Computed values

HISS gives Sm4SbSe3 in I4/mmm, tetragonal (-1% biaxial strain in the (001) plane) (remark: doubtful: the cells may be in different spin or electronic states, so their differences needn't come from the stated change) a net magnetization of 2.9 μ_B/atom. LDA gives Fe3Ta2Zr in P4/mmm, tetragonal (spins ferromagnetic) a net magnetization of 0.3 μ_B/atom. r2SCAN gives Cr2P2O7 in P2_1/c, monoclinic a net magnetization of 0.7 μ_B/atom. HISS gives Ni6PtCo in P-6m2, hexagonal a net magnetization of 1.0 μ_B/atom. r²SCAN+D3(BJ) predicts that ReF6 in P-31m, trigonal has a net magnetization of 0.1 μ_B/atom. HSE06 predicts that K2NiF4-type FeSr2O4 (spins 90° spiral) has a net magnetization of 0.0 μ_B/atom. PBEsol predicts that Pd3Co2Fe2 in R3m, rhombohedral (+2.4% biaxial strain in the (0001) plane, other dimensions held) has a net magnetization of 1.5 μ_B/atom. MS-B86bl predicts that Ruddlesden–Popper V2Sr3O7 (at 4.5 GPa) has a net magnetization of 0.2 μ_B/atom. HSE06 gives C6H23N3NiO7S in P-1 a net magnetization of 0.0 μ_B/atom. optB88-vdW gives PdIrCo2 in P2_1/m, monoclinic a net magnetization of 1.0 μ_B/atom. HISS gives Pd3FePt4 in P4/mmm (on the lattice of Mn3FePt4) a net magnetization of 0.9 μ_B/atom. optPBE-vdW predicts that NiCo3Ru2 in Pm, monoclinic has a net magnetization of 0.8 μ_B/atom. HSE06 gives K2H4CoTe2O10 in P-1 a net magnetization of 0.1 μ_B/atom. r2SCAN gives CoPd3 in P4/nmm a net magnetization of 0.8 μ_B/atom. In experiments on CoPd3 (alloy, Fm-3m), the saturation moment per atom is 0.85 μB (magnetic induction). HSE06 gives CoMn2Ge in F-43m, cubic (at 4 GPa) (remark: doubtful: the run may have ended in a false, metastable or unconverged electronic or spin state) a net magnetization of 2.3 μ_B/atom. Measurements on CoMn2Ge (F-43m) at ambient pressure find a saturation moment per atom of 0.7475 μB (polycrystal, 5 K, SQUID). vdW-DF-cx gives C10H24N2NiO6 in C2, monoclinic (at 1 GPa) a net magnetization of 0.0 μ_B/atom. PBEsol+SOC gives NiPd2Cu2Co3 in P-4m2, tetragonal a net magnetization of 0.8 μ_B/atom. rev-vdW-DF2 gives V3HfS5Te3 in P3m1, trigonal a net magnetization of 0.2 μ_B/atom. TM gives Al2CoRh2FeMn2 in P-4m2, tetragonal a net magnetization of 0.9 μ_B/atom. PBEsol gives Magnéli phase V8O15 (+0.75% uniaxial strain along [010]) (remark: doubtful: the smearing may have much effect on the result) a net magnetization of 0.4 μ_B/atom. HISS gives CdLi2Co6Si3 in Cmmm, orthorhombic (on the lattice of Co6Zn2CdSi3) a net magnetization of 0.5 μ_B/atom. HSE06 predicts that MnTaSe5 in P2_1/m, monoclinic (spins alternating (010) planes) has a net magnetization of 0.0 μ_B/atom. r2SCAN gives CaCe3Se4 in Cmmm a net magnetization of 0.5 μ_B/atom. PBEsol gives MnFe4Pd2Ni in P4/mmm (-1.2% uniaxial strain along [100]) a net magnetization of 1.9 μ_B/atom.